We ran HSE06 hybrid DFT on La₂Mg₂Zn₂HfWO₁₂ (space group P2/c) and found that its calculated band-gap energy is 3.8 eV.
We ran HSE06 hybrid DFT on CdGa₄O₇ (space group C2/c) and found that its calculated band-gap energy is 3.8 eV.
When Mn₃GeC (space group Pm3̄m) is calculated with r2SCAN meta-GGA, the calculated band-gap energy is 0.0 eV.
When Ti₂SnO₆ (space group I4₁/amd) is calculated with r²SCAN+U, the calculated band-gap energy is 2.8 eV.
When Sc₃SbO₇ (space group C222₁) is calculated with HSE06 hybrid DFT, the calculated band-gap energy is 5.2 eV.
When NaNiAsO4 (space group R-3) is calculated with r²SCAN+U+rVV10, the calculated band-gap energy is 3.6 eV.
We ran HSE06+D3 on Li3YIn2S6 (space group C2/m) and found that its calculated band-gap energy is 2.9 eV.
When LuIn₃O₆ (space group R3̄) is calculated with HSE06 hybrid DFT, the calculated band-gap energy is 3.4 eV.
We ran HSE06 hybrid DFT on GeSb₃Te₆ (space group R3̄m) and found that its calculated band-gap energy is 0.0 eV.
When Zn₂(C₂H₈N₂)(HPO₃)₂ (space group P2₁/c) is calculated with r2SCAN meta-GGA, the calculated band-gap energy is 5.7 eV.
We ran HSE06 hybrid DFT on La₂BN₃ (space group P2₁/c) and found that its calculated band-gap energy is 2.2 eV.
We ran HSEsol on CuMg₇Hg₂₃BS₃₂ (space group Cm) and found that its calculated band-gap energy is 1.0 eV.
When ScHfO3F (space group P21/c) is calculated with r2SCAN meta-GGA, the calculated band-gap energy is 4.3 eV.
When LaZnAsO (space group R3̄m) is calculated with HSE06 hybrid DFT, the calculated band-gap energy is 1.7 eV. In experiments on LaZnAsO (tetragonal ZrCuSiAs-type, P4/nmm), the band gap is 1.5 eV (quoted from earlier work).
We ran HSE06 hybrid DFT on BiP9 (space group P21/m) and found that its calculated band-gap energy is 2.0 eV.
When Ba₃PbSn₄O₁₂ (space group R3m) is calculated with r2SCAN meta-GGA, the calculated band-gap energy is 1.7 eV.